Simulation summary

| Formula | Symmetry | Case | Theory | Remark | Result | lab value |
|---|---|---|---|---|---|---|
| Ga2Al3N5 | I-4m2 | neutral N-on-Ga antisite, 50-atom cell | LC-ωPBE | - | calculated width of the largest electronic gap close to E$_F$ 6.142 eV; calculated energy gap between occupied and unoccupied states 6.142 eV | Al0.6Ga0.4N (alloy, wurtzite, P63mc): band gap = 4.72 eV (film, 295 K, optical transmission) |
| pyrite-type PtN$_2$ | - | $\mathrm{In_{Pt}}$, 1 in 16 | DFT (LDA) | - | calculated width of the largest electronic gap close to E$_F$ 1.141 eV; calculated energy gap between occupied and unoccupied states 0.000 eV | - |
| AlB$_6$N$_7$ | C2 | $\mathrm{Si_{B}}$ (site 3 of 3), 1 in 24 | DFT-HSE06 | - | calculated width of the largest electronic gap close to E$_F$ 4.830 eV; calculated energy gap between occupied and unoccupied states 0.000 eV | - |
| chalcopyrite CuAlS2 | I-42d | - | DD-r²SCANH | - | calculated width of the largest electronic gap close to E$_F$ 3.536 eV; calculated energy gap between occupied and unoccupied states 3.536 eV | band gap = 3.6 eV (chalcopyrite) |
| chalcopyrite CuAlSe2 | I-42d | Li substituting for Al, 1 in 8 | DFT-PBEsol | - | calculated width of the largest electronic gap close to E$_F$ 1.115 eV; calculated energy gap between occupied and unoccupied states 0.000 eV | undoped CuAlSe2 (chalcopyrite, I-42d): band gap = 2.67 eV |
| ZnSiO$_3$ ilmenite | - | $\mathrm{Ge_{Si}}$, 1 in 8 | DFT-HSE06 | - | calculated width of the largest electronic gap close to E$_F$ 5.703 eV; calculated energy gap between occupied and unoccupied states 5.703 eV | - |
| Mg4Zn4S7Se | Pm | neutral S vacancy (site 7 of 7), 32-atom cell | DFT (LDA) | - | calculated width of the largest electronic gap close to E$_F$ 1.305 eV; calculated energy gap between occupied and unoccupied states 1.305 eV | - |
| Be$_2$BO$_3$F | R-3c | $\mathrm{N_{O}}$, 1 in 18 | DSH | doubtful | calculated width of the largest electronic gap close to E$_F$ 7.442 eV | - |
| InAl$_2$BN$_4$ | P-42m | - | rev-vdW-DF2 | - | calculated width of the largest electronic gap close to E$_F$ 2.111 eV; calculated energy gap between occupied and unoccupied states 2.111 eV | - |
| SrTa$_4$O$_{11}$ | P6$_3$22 | $\mathrm{Bi_{Ta}}$ (site 1 of 2), 1 in 8 | DFT-PBEsol | - | calculated width of the largest electronic gap close to E$_F$ 2.150 eV; calculated energy gap between occupied and unoccupied states 2.150 eV | - |
| MgCdHgTe3 | Cm | Cu substituting for Hg, 1 in 6 | DFT-HSE06 | - | calculated width of the largest electronic gap close to E$_F$ 1.425 eV; calculated energy gap between occupied and unoccupied states 0.000 eV | - |
| HgZn$_2$S$_3$ | P2$_1$ | $\mathrm{Li_{Hg}}$, 1 in 4 | DFT-HSE06 | - | calculated width of the largest electronic gap close to E$_F$ 2.165 eV; calculated energy gap between occupied and unoccupied states 0.000 eV | - |